Calculated properties

Formula, Space group, System, Method, Remark, Calculated band gap Eg [eV], measured
trigonal barium magnesium tantalum oxide, "P-3m1, trigonal", -, revPBE, -, 3.40, -
LiEuPSe4, Ama2, on the r2SCAN+rVV10 structure, HSE06, -, 1.37, optical gap = 2.0 eV (at an unstated temperature)
CsYZnSe3, Cmcm, on the r2SCAN+rVV10 structure, LC-ωPBE, -, 7.71, "band gap = 2.29 eV ((001) face, optical)"
powellite (calcium molybdenum oxide), -, -, B3LYP, -, 5.29, "band gap = 4.76 eV (single crystal, optical absorption edge)"
cubic vacancy-ordered double perovskite rubidium hexaiodotellurate(IV), -, -, r2SCAN+D3, -, 1.45, "Rb2TeI6 (P4/mnc): optical gap = 1.46 eV (300 K, diffuse reflectance)"
orthorhombic CeRhAs, "Pnma, orthorhombic", -, rev-vdW-DF2, -, 0.00, -
cubic rubidium calcium trifluoride, "Pm-3m, cubic", -, optB88-vdW, -, 6.61, "band gap = 10.8 eV (perovskite, impurity luminescence excitation spectrum)"
hexagonal holmium manganite, "P63cm, hexagonal", -, r2SCANh, 4f levels left out, 2.10, "optical gap = 1.35 eV (powder, absorption edge)"